When wolframite-type InVO4 (space group P2/c) (at 3 GPa) is calculated with optPBE-vdW, the volume is 11.2 Å³/atom. In the lab, InVO4 (Cmcm) at ambient pressure shows a volume of 13.53 Å³/atom (diffraction). We ran HSE06 hybrid DFT on intermetallic Ta3Pt4 (space group I4/mmm) and found that its volume is 16.4 Å³/atom. When the copper gallium germanide Cu6GaGe (space group P-6m2) is calculated with r2SCAN+SOC, the volume is 12.3 Å³/atom. We ran HSE06 hybrid DFT on chalcopyrite MgSnAs2 and found that its volume is 27.6 Å³/atom. We ran r2SCAN meta-GGA on Ba3HfZrTiO9 (space group P3m1) and found that its volume is 14.0 Å³/atom. We ran r2SCAN meta-GGA on InMnGaF6 (space group P312) (+1.5% biaxial strain in the (0001) plane) and found that its volume is 16.6 Å³/atom. We ran SOGGA on ScAgSn (space group Amm2) and found that its volume is 20.1 Å³/atom. Experiment gives ScAgSn (P-62m) a volume of 20.94 Å³/atom (293 K, diffraction). When SnBr2I2 (space group C2/c) (at 3 GPa) is calculated with HSE06+D3(BJ), the volume is 32.4 Å³/atom. When Li2ZnSiSe4 (space group I-4) is calculated with DFT-LDA, the volume is 21.6 Å³/atom. When LiAuH2 (space group R-3m) (-2% uniaxial strain along [11-20]) is calculated with PBEsol0, the volume is 10.2 Å³/atom. We ran r2SCAN meta-GGA on InCu3O2 (space group R-3m) (at 10 GPa) and found that its volume is 13.8 Å³/atom. We ran r2SCAN meta-GGA on MgVN2 (space group R-3m) and found that its volume is 9.1 Å³/atom.